First-principles data

1. Mg₂TlAl [F4̄3m]: rSCAN V/N 22.4 Å³/atom
2. MoFeCuMg [P4mm]: PBE magnetic moment per atom 0.59 μB/atom
3. AuIn₄ [Ccce], (010) in-plane biaxial strain of +1%: PBEsol electronic density of states near the Fermi level (within about 0.2 eV) 0.379 states/eV per atom, ⟨σ∥⟩ (tension positive) 0.792 GPa
4. Al₄C₂Ge [R3m], at p = 6 GPa: LDA (remark: doubtful: the k-mesh, or the interpolation on it, may be too coarse) electronic DOS g(EF) 0.270 states/eV per atom
5. η-AuSn₄ [Ccce]: PET-OMAD-S (machine-learned potential) V/N 24.8 Å³/atom; vs measured: AuSn4 (Aea2): volume = 24.84 Å³/atom (diffraction)
6. HfWTiN3 [Imm2]: vdW-DF-C09 electronic density of states near the Fermi level (within about 0.2 eV) 0.393 states/eV per atom
7. 2H-LiNbS₂: PBE0@PBE calculated Eg 1.70 eV
8. Ni [Fd-3m]: PET-OMat-S (machine-learned potential) longitudinal sound speed in the polycrystalline material 5.771 km/s, isotropic aggregate VS 3.009 km/s, ΘD (elastic) 446.2 K; vs measured: Ni (Fm-3m): longitudinal speed of sound = 5.81 km/s (298 K), transverse speed of sound = 2.98 km/s (polycrystal, ultrasonic), Debye temperature = 375 K (coarse-grained)